DFT results

When SnCdAgMg [F-43m] is calculated with revPBE+D3(BJ), the average DOS within approximately ±0.2 eV of the Fermi level is 0.466 states/eV per atom and the average Fermi velocity is 10.62 10⁵ m/s. We ran PET-OMat-S (machine-learned potential) on AuPt [P-6m2] (under uniaxial strain of +0.5% in the [0001] direction) and found that its cell volume per atom is 17 Å3/atom. When a two-dimensional crystal of InTaPBr (in the unit cell of TaInPI) is calculated with LDA (remark: doubtful), the electron affinity is 3.9 eV. When diphosphorus trioxide [Fd-3m] is calculated with LDA, the cell volume per atom is 15 Å3/atom. Experiment gives P2O3 (P21/m) a volume of 16.60 Å³/atom (diffraction). We ran PBE on PtIrMoW [Pmm2] and found that its average DOS within approximately ±0.2 eV of the Fermi level is 0.507 states/eV per atom and its average Fermi velocity is 5.320 10⁵ m/s. We ran PBE on SnSi5Ge6 [Pm] (shear strain of +3.6% between the [010] and [100] directions) and found that its average nearest-neighbor distance is 2.429 Å, its smallest first-neighbour distance of germanium is 2.384 Å and its longest Ge bond length in the first coordination shell is 2.636 Å. We ran SevenNet-l3i5 (machine-learned potential) on TlAlSb2 [P-4m2] and found that its second-order elastic constant C44 is 12.13 GPa, its νH is 0.370, its vL (polycrystal) is 2.982 km s⁻¹, its vt (polycrystal) is 1.356 km s⁻¹ and its Debye temperature (elastic) is 140.1 K. When calcium hydride bromide [P4/nmm] (under biaxial strain of -1% in the (001) plane) is calculated with r2SCAN+D3(BJ) (remark: without LO-TO splitting), the highest-frequency Γ mode without LO–TO splitting is 1063 cm-1. We ran PBEsol on a sheet of WAsBr (-0.5% biaxial strain in its plane) and found that its ΔE vs. the undeformed cell is 0.631 meV per atom and its avg. in-plane σ2D (tension > 0) is -0.581 N/m. We ran HSE06@PBE on KF [Fm-3m] and found that its calculated lowest direct bandgap is 8.412 eV. When it is measured, the band gap is 10.9 eV. We ran PBEsol on ZnPbSe2 [P3m1] and found that its cell volume per atom is 29 Å3/atom. We ran PBE on AlFe2Mo [Fm-3m] (remark: not the ground state) and found that its incompressibility is 225 GPa. When MoCrNaS4 [P2/m] is calculated with PBE (remark: doubtful), the average of the 6 shortest interatomic distances from the Mo site is 2.443 Å. We ran PBEsol on Mo3WTa3 [R3m] (-2.25% biaxial (0001) strain at constant perpendicular cell length) and found that its average nearest-neighbor distance is 2.686 Å, its smallest first-neighbour distance of molybdenum is 2.677 Å and its longest Mo bond length in the first coordination shell is 2.767 Å. When InGaPSb [R3m] is calculated with PBE+SOC, the average DOS within approximately ±0.2 eV of the Fermi level is 0.132 states/eV per atom. When Pb3S2Se [P-3m1] is calculated with WC, the calculated energy band gap is 0.2 eV. When Ga2TeSe [R-3m] (-1% biaxial strain in the (11-20) plane) is calculated with PET-OMat-S (machine-learned potential), the cell volume per atom is 24 Å3/atom. When SnCsBr2I [Amm2] (under uniaxial strain of -1% in the [001] direction) is calculated with PET-MAD-S 1.6 (machine-learned potential), the ΔE vs. the undeformed cell is 0.310 meV per atom and the uniaxial normal stress (compression negative) is -0.239 GPa. When Sb2S3 [R-3m] is calculated with SevenNet-0+D3(BJ) (machine-learned potential), the second-order elastic constant C44 is 17.31 GPa. We ran PBE on nitratine (nitrate of soda) (+1.5% biaxial (11-20) strain at constant perpendicular cell length) and found that its average nearest-neighbor distance is 1.507 Å, its smallest first-neighbour distance of nitrogen is 1.269 Å and its longest N bond length in the first coordination shell is 1.269 Å. We ran SevenNet-l3i5+D3(BJ) (machine-learned potential) on MgZnO2 [R-3m] and found that its cell volume per atom is 10 Å3/atom. When ordered Sn0.5Ge0.5N [P-6m2] (in the unit cell of ZnGeN2) is calculated with rev-vdW-DF2 (remark: doubtful), the average Fermi velocity is 4.731 10⁵ m/s. We ran r²SCAN on Cd2SrAs2 [P-3m1] and found that its density is 5.913 g/cm3, its average nearest-neighbor distance is 2.823 Å, its unit-cell edge length a is 4.483 Å, its c lattice constant is 7.460 Å and its average of the 4 shortest interatomic distances from the Cd site is 2.759 Å. Measurements on Cd2SrAs2 (P-3m1) find a = 4.46, c = 7.42 Å. When a sheet of Mo2SeTe3 (+1% uniaxial strain along a shortest lattice vector) is calculated with r²SCAN, the calculated lowest direct bandgap is 1.200 eV.